rVV10 gives GaP (gallium(III) phosphide) [P6<sub>3</sub>/mmc, hexagonal] a modulus of rigidity (Hill average) of 17.87 GPa, an E<sub>Hill</sub> of 46.61 GPa, an elastic constant C<sub>11</sub> of 182.0 GPa, an elastic constant C<sub>12</sub> of 82.46 GPa and an elastic constant C<sub>13</sub> of 2.84 GPa. When GaP (F-43m) is measured, the shear modulus is 55.3 GPa (isotropic average of measured elastic constants) and the Young's modulus is 140 GPa.